Calculated properties

Task: estimate the r2SCAN result for hexagonal SnSi2 (P6/mmm).
Answer: volume 20.3 A^3/atom

Q: What does GFN1-xTB (tight binding) give for orthorhombic CoNi2Si6 (Immm) ((001) biaxial strain, ε = -2.4%)?
A: The total energy per atom referenced to zero strain is 7.964 meV per atom and the average in-plane stress (tensile positive) is -3.855 GPa.

In the lab, Ti2N (I41/amd) shows a volume of 12.58 Å³/atom (diffraction).
Task: estimate the PBEsol result for rhombohedral dititanium nitride (R-3m).
Answer: volume 12.2 A^3/atom

Q: What does PBE give for orthorhombic Ga3AsSb2 (Imm2)?
A: The calculated E_g is 0.00 eV.

Q: What does PBEsol give for tetragonal SmCa (P4/mmm) (at the lattice parameters of SmLa)?
A: The calculated E_g is 0.00 eV.

Q: What does CHGNet 0.3.0 (machine-learned potential) give for a 2D sheet of zirconium disulfide?
A: The lowest optical phonon frequency at Γ (imaginary shown as negative) is 137.2 1/cm.

Task: estimate the PBEsol result for rhombohedral GeSiCSn (R3m) (uniaxially strained by +2% along [0001], zero transverse strain).
Answer: mean distance to the closest neighbouring atom 2.106 angstrom, smallest first-neighbour distance of silicon 1.904 angstrom and d_max from Si to its first coordination shell 1.904 angstrom

Task: estimate the r2SCAN result for monoclinic ordered NiGe0.125Si0.875 (Cm) ((001) biaxial strain, ε = +1.6%).
Answer: density of electronic states g(E) within roughly 0.4 eV on either side of the Fermi level 0.296 states/eV per atom and average in-plane stress (tensile positive) 3.037 GPa

Q: What does CHGNet 0.3.0 (machine-learned potential) give for Pr2ZnO4 (I4/mmm)?
A: The volume is 14.6 A^3/atom.

Experiment gives unstrained CdS (hexagonal, P63mc) a static permittivity of 8.9 (single crystal).
Task: estimate the PBEsol result for cubic cadmium sulfide (F-43m) (uniaxial strain ∥ [001]: -2%) (remark: doubtful).
Answer: static k value 9.9

Q: What does PBEsol give for a sheet of GeSb2Se2Te2 (remark: doubtful)?
A: The electron affinity (EA) is 4.52 eV.

Q: What does PBEsol give for InGa3O6 (Cm) (-1% biaxial strain in the (010) plane)?
A: The volume is 11.3 A^3/atom.

Task: estimate the PBE result for trigonal GaTaCGe (P3m1) ((0001) biaxial strain, ε = +1%).
Answer: density of electronic states g(E) within roughly 0.2 eV on either side of the Fermi level 0.438 states/eV per atom, total energy per atom referenced to zero strain 1.970 meV per atom and average in-plane stress (tensile positive) 1.913 GPa

Task: estimate the MACE-MPA-0 (machine-learned potential) result for SnZnSe2 (R-3m).
Answer: G_VRH 17.22 GPa, VRH Young's modulus 46.97 GPa, elastic tensor component C11 71.52 GPa, elastic tensor component C12 49.33 GPa, elastic tensor component C13 46.55 GPa and elastic tensor component C33 91.40 GPa

Task: estimate the PBE result for rhombohedral Hf2Zr2C3N (R3m) (uniaxial strain ∥ [0001]: +0.75%).
Answer: volume 12.7 A^3/atom

Task: estimate the r2SCAN result for trigonal MgCdHgSe3 (P3m1).
Answer: calculated lowest direct band-gap energy E_dir 0.646 eV

Task: estimate the r2SCAN result for tetragonal TaGeSi (P4mm).
Answer: density of electronic states g(E) within roughly 0.4 eV on either side of the Fermi level 0.261 states/eV per atom

Q: What does AM05 give for Mg3PAs (Cmme)?
A: The calculated lowest direct band-gap energy E_dir is 0.585 eV.

Q: What does PET-OMat-S (machine-learned potential) give for AlTaO4 (Cmc21) (+3% uniaxial strain along [001], other dimensions held)?
A: The total energy per atom referenced to zero strain is 4.606 meV per atom and the axial stress under uniaxial loading (tensile positive) is 4.023 GPa.

Task: estimate the r2SCAN result for monoclinic Sc2TaNbO8 (P2) (uniaxial strain ∥ [001]: -2.25%).
Answer: total energy per atom referenced to zero strain 4.251 meV per atom and axial stress under uniaxial loading (tensile positive) -4.983 GPa

In experiments on unstrained Zr2CSn (211 MAX phase, P63/mmc), a = 3.358, c = 14.57 Å. In experiments on unstrained Zr2CSn (P63/mmc), the density is 7.2 g/cm³ (theoretical density from lattice parameters).
Q: What does r2SCAN give for Zr2CSn MAX phase (P63/mmc) (-1.5% biaxial strain in the (0001) plane)?
A: The a-axis lattice constant is 3.329 angstrom, the lattice parameter c is 14.81 angstrom, the calculated density is 7.320 g cm⁻³, the mean distance to the closest neighbouring atom is 2.502 angstrom, the smallest first-neighbour distance of carbon is 2.302 angstrom and the d_max from C to its first coordination shell is 2.302 angstrom.

Q: What does PBEsol give for orthorhombic ThCdSe3 (Cmcm)?
A: The volume is 25.0 A^3/atom.

Task: estimate the SevenNet-l3i5+D3(BJ) (machine-learned potential) result for LiCd5O3F5 (R3m).
Answer: enthalpy of formation -1.77 eV atom⁻¹

Task: estimate the MACE-MPA-0 (machine-learned potential) result for monoclinic Ta3NbTi2C6 (C2).
Answer: lowest optical phonon frequency at Γ (imaginary shown as negative) 116.0 1/cm